Simulation summary

DFT (r2SCAN) predicts that TiSe₂ (Pnma) (remark: doubtful: it relaxed to a cell whose proportions differ from the given one's by over 8%) has a softest optical mode frequency at q = 0 (negative if unstable) of 23.82 cm⁻¹.

DFT-LDA gives BaMg2O3 (Immm) (-2.25% biaxial strain in the (010) plane, other dimensions held) a calculated minimum direct band gap of 3.407 eV.

DFT (PBEsol) predicts that AlYO₃ (Imma) (uniaxially strained by -3% along [100]) has a V/N of 9.9 Å3/atom. Experimentally, unstrained AlYO3 (P63/mmc) has a volume of 12.34 Å³/atom (diffraction).

PBE0 gives GaLuAg₂Se₄ (I4̄) a single-crystal elastic constant C33 of 65.25 GPa, a single-crystal elastic constant C44 of 15.23 GPa, a Poisson's ratio (Voigt–Reuss–Hill average) of 0.387, a vL (polycrystal) of 3.352 km/s, a polycrystalline transverse sound velocity of 1.441 km/s and a θD^el of 160.7 K.

PET-OMat-S (machine-learned potential) gives Cu₄NiZr (F4̄3m) a vL (polycrystal) of 4.970 km/s, a polycrystalline transverse sound velocity of 2.456 km/s and a θD^el of 346.6 K.

SevenNet-l3i5 (machine-learned potential) gives ilmenite-type ZnSnO3 (R-3) (-1.5% biaxial strain in the (0001) plane) a V/N of 11.7 Å3/atom.

TM predicts that AlNi₂Si (Fm3̄m) has a formation enthalpy of -0.62 eV per atom.

BEEF-vdW gives AuScO₂ (R3̄m) a formation enthalpy of -2.28 eV per atom.